DFT results

With DFT-r2SCAN, we obtain for orthorhombic CsRb3TeHI (space group No. 44) an energy of formation of -1.11 eV per atom.
With DFT-r2SCAN, we obtain for hexagonal Mg3Sc intermetallic (space group No. 194) a resistivity at 300 K of 20.1 μΩ cm.
With DFT-PBEsol, we obtain for Y2AlSi2 (space group Immm) (+1% biaxial strain in the (001) plane, other dimensions held) a lowest optical phonon at the zone centre (negative if imaginary) of 138.7 cm⁻¹.
With TPSS, we obtain for tetragonal ordered AlAs0.25Sb0.75 (space group No. 115) a hole mass (harmonic mean over directions) of 0.201 m_e.
With rVV10, we obtain for trigonal WPtS3Se (space group No. 156) a lowest optical phonon at the zone centre (negative if imaginary) of 28.12 cm⁻¹.
Calculations on rhombohedral Fe5Al2 intermetallic (space group No. 166) with DFT-HSE06 yield a net moment of 1.98 μB per atom.
Calculations on rhombohedral Sr2BiSbO6 (space group No. 148) with DFT-PBEsol yield a static permittivity of 30.0.
With DFT-r2SCAN, we obtain for tetragonal WAl3 intermetallic (space group No. 123) a density of 7.071 g/cm³, a mean distance to the nearest neighbour of 2.746 Å, a lattice constant a of 2.746 Å, a lattice constant c of 8.245 Å and a mean distance from the W site to its 12 nearest neighbours of 2.788 Å.
With DFT-HSE06, we obtain for monoclinic ordered Ga0.5Al0.25In0.25As0.75Sb0.25 (space group No. 8) a calculated band gap of 0.98 eV.
With SevenNet-l3i5 (machine-learned potential), we obtain for tetragonal LaAg2Al2 intermetallic (space group No. 139) (remark: without LO-TO splitting) a top optical phonon of 304 cm⁻¹.
Calculations on FrScSe2 (space group P63/mmc) with DFT-HSE06 yield a lowest optical phonon at the zone centre (negative if imaginary) of 34.75 cm⁻¹.
With DFT (LDA), we obtain for Ir (under uniaxial strain of +1.6% in the [110] direction) a volume of 13.9 Å³ per atom. Measurements on unstrained Ir (Fm-3m) find a volume of 14.15 Å³/atom (diffraction).
With WC, we obtain for monoclinic Fe2As2O7 (space group No. 12) a calculated band gap of 0.00 eV.
Calculations on cubic Ga4As3Bi (space group No. 215) with DFT-r2SCAN yield a shear modulus (Hill average) of 38.28 GPa, a Young's modulus (Hill average) of 95.07 GPa, an elastic constant C11 of 96.74 GPa, an elastic constant C12 of 43.61 GPa, an elastic constant C44 of 48.90 GPa and a Poisson's ratio (Hill average) of 0.242.
With WC, we obtain for tetragonal scandium gold fluoride (ScAuF4) (space group No. 123) a mean electron mass of 0.59 electron masses.
With DFT-r2SCAN, we obtain for rhombohedral KNbO3 (under uniaxial strain of +3% in the [11-20] direction) a lowest optical phonon at the zone centre (negative if imaginary) of 129.9 cm⁻¹, a mean lattice thermal conductivity at 300 K of 8.661 W/(m K), a lattice thermal conductivity across the c axis at 300 K of 8.679 W/(m K), a lattice thermal conductivity along the c axis at 300 K of 8.626 W/(m K) and a mean lattice thermal conductivity at 300 K with a single isotope of each element of 8.708 W/(m K). As measured, unstrained KNbO3 (orthorhombic, Amm2) has a thermal conductivity of 4 W/(m K).
Calculations on tetragonal Ti3Pt3Ge2Si (space group No. 119) with DFT-r2SCAN yield an energy of formation of -1.01 eV per atom.
With DFT-r2SCAN, we obtain for orthorhombic CuPt3 intermetallic (space group No. 47) a transverse speed of sound in a polycrystal of 1.779 km/s and an elastic Debye temperature of 245.2 K.
With DFT-PBEsol, we obtain for BaRhSiGe2 (space group Fmm2) a calculated band gap of 0.00 eV.
With DFT-HSE06, we obtain for CrB-type YGe (space group Cmcm) (-2.4% uniaxial strain along [100]) a calculated band gap of 0.00 eV. In the lab, unstrained YGe (Cmcm) shows a band gap of 0 eV (metallic, no gap).
With DFT-HSE06, we obtain for V4MoC4 (space group I4/m) an energy of formation of -0.58 eV per atom.
With DFT-HSE06, we obtain for rhombohedral ordered Cd0.25Zn0.75Se0.5Te0.5 (space group No. 160) (remark: without LO-TO splitting) a top optical phonon of 222 cm⁻¹.
Calculations on orthorhombic TaNb3Mo3Pt intermetallic (space group No. 47) with DFT-HSE06 yield an energy of formation of -0.31 eV per atom.
With DFT-r2SCAN, we obtain for orthorhombic In2SnTeO8 (space group No. 65) (under 2 GPa pressure) a volume of 12.2 Å³ per atom.